When LuIr₈ in I4/mmm is calculated with DFT (PBE), the mass density is 20.62 g/cm3, the decomposition energy ΔEd (compound minus competing phases) is 148 meV atom⁻¹, the E_coh per atom is 7.11 eV atom⁻¹ and the density of states at the Fermi level is 1.18 per eV per atom. When LaHg₂MoF₆ in Fm3̄m is calculated with r²SCAN+U, the mass density is 6.96 g/cm3 and the decomposition energy ΔEd (compound minus competing phases) is 170 meV atom⁻¹. When NbSiO₄ in I4₁/amd is calculated with DFT (PBE), the elastic shear modulus is 84 GPa and the elastic modulus is 219 GPa. When ordered ZrI₀.₅Br₁.₅ in Pmn2₁ is calculated with hybrid DFT (HSE06), the theoretical band gap is 0.95 eV. We ran vdW-DF-cx on AgRuO₃ in R3̄ and found that its volume is 12.4 Å3/atom. We ran DFT (r2SCAN) on MnFeAs₂ in P2₁/m (treated as non-magnetic) and found that its volume is 13.1 Å3/atom. We ran r²SCAN+rVV10 on Nb₂O₃I₄ in P2₁/m and found that its magnetic moment per atom is 0.00 μB/atom. We ran DFT (PBE) on CrV₃CN₃ in P6̄m2 (treated as non-magnetic) and found that its theoretical band gap is 0.00 eV. When RuOCl₂·2H₂O in C2/m is calculated with r²SCAN+rVV10, the volume is 11.9 Å3/atom. We ran DFT (r2SCAN) on Ti₂NbMo in Fm3̄m and found that its magnetic moment per atom is 0.00 μB/atom. We ran DFT (r2SCAN) on La₃Al in Pnma and found that its volume is 31.8 Å3/atom. We ran r²SCAN+U on CaMn₄O₅ in I4/m and found that its max. atomic moment is 4.20 μ_B, its saturation magnetisation μ_0M_s is 0.00 T and its energy of the lowest non-ferromagnetic order relative to the ferromagnetic state is -50 meV per magnetic atom. We ran DFT (PBE) on Ho₃Au₄ in R3̄ and found that its formation energy is -0.89 eV atom⁻¹. We ran DFT (PBE) on CeRu₂Si₂ in I4/mmm and found that its bulk modulus B0 is 141 GPa. We ran r²SCAN0 on caesium chlorate in R3m and found that its formation energy is -0.77 eV atom⁻¹. As measured, it has a formation enthalpy of -395.8 kJ/mol (single crystal, 298 K). When Li₃Co₂O₅ in P1̄ is calculated with r²SCAN+U, the mass density is 4.57 g/cm3 and the decomposition energy ΔEd (compound minus competing phases) is 7 meV atom⁻¹. When ilmenite-type MnSnO3 in R-3 is calculated with r²SCAN+U+rVV10, the volume is 12.0 Å3/atom. In experiments on MnSnO3 (R-3), the volume is 12.02 Å³/atom (diffraction). We ran HSE06+D3 on SrMg₂N₂ in P3̄m1 and found that its magnetic moment per atom is 0.00 μB/atom. We ran DFT (r2SCAN) on Li₂NiIn in F4̄3m and found that its formation energy is -0.20 eV atom⁻¹. When Sc₂Ni in Pnma is calculated with DFT (r2SCAN), the volume is 18.7 Å3/atom. We ran r²SCAN+rVV10 on Mn₂Rh₃Ge in P3̄m1 and found that its max. atomic moment is 3.84 μ_B, its saturation magnetisation μ_0M_s is 1.29 T, its absolute DOS spin polarization at EF is 54 % and its energy of the lowest non-ferromagnetic order relative to the ferromagnetic state is 40 meV per magnetic atom. When Tl₂Pt₃Se₄ in Cmmm is calculated with r²SCAN+rVV10, the bulk modulus B0 is 76 GPa. We ran RPBE against the same mixture on Rb₃Sc₂CrO₆ in C2/m (compare: mixture) and found that its RPBE energy relative to the mixture of competing phases is 134 meV atom⁻¹. We ran DFT (r2SCAN) on KLuHgF₆ in P6̄ and found that its volume is 13.0 Å3/atom.